DFT results

We ran PBEsol on NaLaSe2 (R-3m, rhombohedral) and found that its electron band mass is 0.56 m_e. When Ga3AlPAs3 (Amm2, orthorhombic) is calculated with r2SCAN, the a is 3.972 Å, the cell length b is 7.943 Å, the c is 11.23 Å, the density is 4.610 g cm⁻³ and the average nearest-neighbor distance ⟨d_NN⟩ is 2.412 Å. We ran CAM-B3LYP on LaFCl2 (P63/mmc, hexagonal) and found that its calculated smallest valence-to-conduction band gap at the same k-point is 9.113 eV. When ScCo (Pm-3m) is calculated with HSE06, the magnetic moment is 0.15 μB/atom. We ran PBEsol on CsBeBrCl2 (Cc) (-2.4% uniaxial strain along [100]) and found that its ΔE vs. the undeformed cell is 1.004 meV per atom and its stress along the uniaxial loading direction (positive for tension) is -0.446 GPa. We ran PBEsol on Cd3HgS2Se2 (R3m) (+3.38% shear strain between [0001] and [11-20]) and found that its ΔE vs. the undeformed cell is 1.285 meV per atom and its tangential stress is 0.460 GPa. We ran PBEsol on Li3Ag2AuF6 (C2/m, monoclinic) and found that its static ε_r is 8.4. We ran PET-MAD-S 1.6+D3(BJ) (machine-learned potential) on PF5 (P63/mmc) (at 0.5 GPa) (remark: without LO-TO splitting) and found that its maximum zone-center phonon frequency (no LO-TO splitting) is 997 cm^-1. We ran r2SCAN on Cd2ZnSe3 (P3m1, trigonal) (keeping the Cd2ZnS3 lattice) and found that its average nearest-neighbor distance ⟨d_NN⟩ is 2.445 Å and its mean distance between the selenium site and the 4 closest atoms is 2.480 Å. We ran PBEsol+DMFT on VGe (P213, cubic) and found that its maximum PM-phase persistent d-shell moment is 0.199 Bohr magnetons, its max. d-shell μ_inst is 1.911 Bohr magnetons and its quasiparticle mass enhancement factor m*/m_b is 1.293. When Cs3KAu2P2 (Pm, monoclinic) is calculated with r²SCAN+D4 (remark: doubtful: it includes the strain energy of another functional's geometry), the E_form is -0.54 eV per atom. We ran PBEsol+SOC on Cs2AlVTe4 (C2, monoclinic) (remark: doubtful: it includes the strain energy of another functional's geometry) and found that its mixing energy relative to CsVTe2 and CsAlTe2 in the C2/c structure is 36.17 meV per atom. We ran DD-RSH-CAM on Ba2Nb2O7 (C2/m, monoclinic) (uniaxial strain ∥ [010]: -3%) and found that its calculated electronic band gap is 7.68 eV. When Cd6ZnS7 (R3m, rhombohedral) is calculated with Stillinger-Weber (force field), the cell volume per atom is 24.0 Å^3/atom. We ran PET-OMAD-S (machine-learned potential) on TaSe4 (P4/mcc, tetragonal) (remark: without LO-TO splitting) and found that its maximum zone-center phonon frequency (no LO-TO splitting) is 222 cm^-1. We ran HSE06 on GaAl5Sb6 (P-4m2, tetragonal) and found that its calculated electronic band gap is 1.57 eV. We ran r2SCAN on Ca2NI (P63/mmc, hexagonal) (at 0.5 GPa) and found that its cell volume per atom is 22.5 Å^3/atom. We ran LDA on Cs3Li2I5 (Imm2, orthorhombic) (remark: doubtful: it includes the strain energy of another functional's geometry) and found that its E_form is -1.68 eV per atom. We ran PET-MAD-S 1.6 (machine-learned potential) on Fr3Cs3H2Cl4 (C2/m, monoclinic) and found that its bulk modulus K is 10 GPa. We ran r2SCAN on epsilon-tantalum(III) nitride (P-62m, hexagonal) (at 8 GPa) and found that its ΔV/V is -2.309 %. When MgYNi2Bi2 (P-3m1, trigonal) is calculated with LDA, the density of states N(E) averaged over approximately E_F ± 0.2 eV is 0.450 states/eV per atom. We ran HSE06 on RbSnH (Ama2, orthorhombic) (keeping the KSnH lattice) and found that its calculated smallest valence-to-conduction band gap at the same k-point is 1.060 eV. When BeCd2ZnSe4 (R3m, rhombohedral) is calculated with PBEsol, the bulk modulus K is 58 GPa. When Rb2LiMoF6 (Fm-3m) (on the lattice of K2LiMoF6) is calculated with PBEsol, the frequency of the lowest Γ-point optical mode (negative values denote imaginary frequencies) is 101.5 cm^-1. We ran WC on Au2Cu (P4/nmm) and found that its density of states N(E) averaged over approximately E_F ± 0.2 eV is 0.293 states/eV per atom. We ran optB86b-vdW on Ru2RhPt (P2/m, monoclinic) and found that its E_form is 0.06 eV per atom. We ran PBEsol on KNaMg2Ge4O10F2 (C2/m, monoclinic) and found that its bulk modulus K is 46 GPa. We ran PBEsol on Pb6S5 (C2/m) (-1% biaxial strain in the (001) plane) (remark: without LO-TO splitting) and found that its maximum zone-center phonon frequency (no LO-TO splitting) is 231 cm^-1. When TaReSi (P-62m, hexagonal) is calculated with r2SCAN (remark: doubtful), the ρ(300 K) is 163.1 μΩ-cm. We ran HSE06 on L12 Fe3Ga (Pm-3m, cubic) and found that its cell volume per atom is 12.7 Å^3/atom. Experiment gives it a volume of 12.67 Å³/atom (diffraction). When CaRu2Al3 (P4/mmm, tetragonal) is calculated with PBEsol+DMFT, the maximum PM-phase persistent d-shell moment is 0.057 Bohr magnetons, the max. d-shell μ_inst is 1.373 Bohr magnetons and the quasiparticle mass enhancement factor m*/m_b is 1.074. When CsYCdCl6 (P312) (on the lattice of CsYCdBr6) is calculated with PBE0-1/3, the calculated electronic band gap is 6.70 eV.